BiCe3Te2 (P-3m1, trigonal)
functional: hybrid DFT (HSE06)
calculated band gap: 0.00 eV

RaFe2CmO5 (P4/mmm, tetragonal)
functional: r2SCAN+U
distance between the nearest iron and oxygen atoms: 2.02 angstrom
Cm–O nearest-neighbor distance: 2.49 angstrom
distance between the nearest radium and oxygen atoms: 2.82 angstrom

GaMn2S4 (Fd-3m, cubic)
functional: hybrid DFT (HSE06)
calculated band gap: 0.00 eV

C16H24CaN6O10S4 (P-1)
functional: r2SCAN+rVV10 shifted to the HSE06 gap
direct absorption edge (α = 1 μm⁻¹): 3.59 eV
calculated excess of the optical onset over the energy gap: 0.00 eV
direct absorption edge (α = 10 μm⁻¹): 3.59 eV
absorption coefficient at 589 nm from direct transitions: 0.00 per μm
ideal solar cell efficiency for a 0.5 μm thick absorber with direct absorption only: 0.9 %

AgCFeLa2 (P4/mmm, tetragonal)
functional: DFT (r2SCAN)
DOS at E_F: 0.58 per eV per atom

As4Cu8Sr (I4/m, tetragonal)
functional: DFT (r2SCAN)
ρλ product along the least favorable axis: 42.0 ×10⁻¹⁶ Ω m²

VF3 (P21/c)
functional: hybrid DFT (HSE06)
calculated E_g^dir: 2.88 eV

Ba3Zn2As2P2 (C2/m)
functional: r2SCAN+rVV10
mean Bader atomic volume of barium: 27.2 Å³
mean Bader atomic volume of zinc: 15.6 Å³
mean Bader atomic volume of arsenic: 31.6 Å³
mean Bader atomic volume of phosphorus: 31.9 Å³

Ca2LuTaO6 (P21/c)
functional: r2SCAN+SOC
energy separation of the spin-split valence bands: 0.00 meV
valence-band linear Rashba/Dresselhaus spin-splitting coefficient: 0.00 eV Å
magnitude of the conduction-band spin splitting: 0.00 meV
conduction-band spin-splitting coefficient α: 0.00 eV Å

Al3CuGe2ScY2 (Amm2, orthorhombic)
functional: DFT (r2SCAN)
C11: 176 GPa
C12: 69.1 GPa
C13: 51.3 GPa
C22: 132 GPa
C23: 62.9 GPa
C33: 159 GPa

C18H18ClFeN (P-1), 57Fe Mössbauer spectrum
functional: r2SCAN+rVV10
isomer shift at Fe nuclei relative to bcc Fe: 0.40 mm/s
Fe quadrupole splitting: 1.96 mm/s
main component V_zz of the EFG tensor at Fe: 11.8 ×10²¹ V/m²
Fe quadrupolar asymmetry parameter η_Q: 0.01

AuBIr (Fddd, orthorhombic)
functional: DFT (r2SCAN)
absorptive part ε_2 of the interband dielectric function averaged from 800 to 2500 nm: 29

Li2Ta2Ir2GaAl (P-4m2)
functional: DFT (r2SCAN)
distance to the convex hull: 0.0 meV per atom
E_coh: 5.67 eV/atom
D_calc: 12.4 g cm⁻³
heat of formation with spin-orbit effects included: -0.710 eV/atom

AmCaMgNbO6 (Pc, monoclinic)
functional: DFT (r2SCAN)
main component V_zz of the EFG tensor at Ca: -2.42 ×10²¹ V/m²
Ca quadrupolar asymmetry parameter η_Q: 0.53
absolute value of the nuclear quadrupole coupling constant of calcium: 2.39 MHz
highest Ca NQR frequency: 0.497 MHz
main component V_zz of the EFG tensor at Mg: -0.36 ×10²¹ V/m²
Mg quadrupolar asymmetry parameter η_Q: 0.23

CoFeSe4 (P2/m, monoclinic)
functional: r2SCAN+rVV10
largest sphere-integrated spin magnetic moment: 2.42 μ_B

Ti5Rh4Pt (P4/mmm)
functional: DFT (r2SCAN)
mean Bader atomic volume of titanium: 9.7 Å³
mean Bader atomic volume of rhodium: 19.7 Å³
mean Bader atomic volume of platinum: 21.9 Å³

Tl3PaTe4 (Cmmm)
functional: r2SCAN+rVV10 shifted to the HSE06 gap
n_a(589 nm): 3.40
n_b(589 nm): 3.97
refractive index along the c axis at 589 nm: 3.83

Cs2Rb2BeSb2 (R-3m)
functional: r2SCAN+rVV10
mean net atomic charge of Cs from Bader analysis: 0.68 e
mean net atomic charge of Rb from Bader analysis: 0.74 e
mean net atomic charge of Be from Bader analysis: 1.35 e
mean net atomic charge of Sb from Bader analysis: -2.10 e

Al4Pd2Y (Pnma, orthorhombic)
functional: DFT (r2SCAN)
color coordinate L*: 75
CIE a*: 5
colour coordinate b*: 4
C* value in CIELAB color space: 6

O10Sn2Ti3 (Cmm2, orthorhombic)
functional: hybrid DFT (HSE06)
calculated E_g^dir: 3.40 eV
calculated E_g (with SOC): 3.41 eV
calculated direct band gap with SOC: 3.41 eV

K2NaMnF6 (I4/mmm)
functional: hybrid DFT (HSE06)
calculated band gap: 3.53 eV

Cu3S4Si (I-42m, tetragonal)
functional: DFT (r2SCAN)
volume-normalized absorption cross section of a small nanosphere in water (400–700 nm): 1.6 μm²/μm³
volume-normalized absorption cross section of a small nanosphere in water (700–1350 nm): 18 μm²/μm³

WMo (Cmme)
functional: DFT (r2SCAN)
absorptive part of the interband relative permittivity at 3 eV: 24
absorptive part of the interband relative permittivity at 5 eV: 25

RuTe2Ti6 (P-62m, hexagonal)
functional: DFT (r2SCAN)
mean net atomic charge of Ti from Bader analysis: 1.01 e
mean net atomic charge of Ru from Bader analysis: -2.58 e
mean net atomic charge of Te from Bader analysis: -1.74 e

L12 GeMn3 (Pm-3m, cubic)
functional: DFT (r2SCAN)
fractional change in magnetic moment per fractional change in volume: 0.92
bulk modulus: 84.1 GPa
expt.: GeMn3 (hexagonal, P63/mmc): bulk modulus 66 GPa (resonant ultrasound spectroscopy)

KNa4CuO2S (P4/mmm)
functional: hybrid DFT (HSE06)
calculated E_g^dir: 3.26 eV
calculated E_g (with SOC): 3.06 eV

BaCaMg2 (P4/mmm, tetragonal)
functional: DFT (r2SCAN)
volume-normalized absorption cross section of a small nanosphere in water (400–700 nm): 32 μm²/μm³
volume-normalized absorption cross section of a small nanosphere in water (700–1350 nm): 9.3 μm²/μm³

Ag2Ca3O14Si4 (C2/c, monoclinic)
functional: DFT (r2SCAN)
silver 4d occupation number per atom: 9.1
Ag 4d-band center vs. VBM (occupied states): -3.79 eV
silicon 3p occupation number per atom: 0.9
Si 3p-band center vs. VBM (occupied states): -4.86 eV
oxygen 2p occupation number per atom: 5.2
O 2p-band center vs. VBM (occupied states): -3.06 eV

AlPt3Zn2 (Cmmm, orthorhombic)
functional: DFT (r2SCAN)
volume-normalized absorption cross section of a small nanosphere in water (400–700 nm): 20 μm²/μm³
volume-normalized absorption cross section of a small nanosphere in water (700–1350 nm): 5.7 μm²/μm³

Ac2B3Na3O9 (Amm2, orthorhombic)
functional: DFT (r2SCAN)
distance to the convex hull: 6 meV per atom
E_coh: 6.06 eV/atom
D_calc: 5.07 g cm⁻³
heat of formation with spin-orbit effects included: -2.854 eV/atom

AsCuIn2Se2 (I-4m2, tetragonal)
functional: r2SCAN+rVV10
total solar absorptance of an opaque surface: 69 %
visible light transmittance of a 10 nm film: 53 %
hyperbolic window width: 0.00 eV
absorptive part ε_2 of the interband dielectric function averaged from 800 to 2500 nm: 3.7

potassium germyl (Pnma, orthorhombic)
functional: DFT (r2SCAN)
energy offset between the first and second valence bands: 0.00 eV